First-principles data

| crystal | space group | system | experimental value | theory | remark | result |
|---|---|---|---|---|---|---|
| HI2MgNa | No. 10 | - | - | SevenNet-0+D3(BJ) (machine-learned potential) | without LO-TO splitting | highest zone-center phonon frequency 1760 cm⁻¹ |
| LaLuO7Si2 | No. 5 | +2.25% shear strain between [100] and [010] | - | PBE0@PBE | - | theoretical band gap 7.46 eV |
| 2H-GeSi | - | -2% uniaxial strain along [1-100] | - | PW91 | - | lowest optical phonon at the zone centre (negative if imaginary) 68.85 cm⁻¹ |
| tetragonal BaO2 | - | - | - | PBEsol | doubtful | hole mass (harmonic mean over directions) 2.678 m_e |
| HfZr | No. 221 | - | - | LDA | - | formation energy 0.09 eV per atom |
| SnSTe | - | sheet | - | PBEsol | - | density of states within about 0.2 eV of the Fermi level 0.598 states/eV per atom |
| O3RuSr | No. 140 | -3% biaxial strain in the (001) plane | unstrained O3RuSr (Pnma): band gap = 0 eV (a metal, no gap) | r2SCAN | - | theoretical band gap 0.00 eV |
| IrLi2O6W | No. 148 | - | - | PET-OMat-S (machine-learned potential) | - | shear modulus (Hill average) 85.51 GPa; Young's modulus (Hill average) 216.3 GPa; elastic constant C11 256.3 GPa; elastic constant C12 67.90 GPa; elastic constant C13 122.6 GPa; elastic constant C33 248.7 GPa |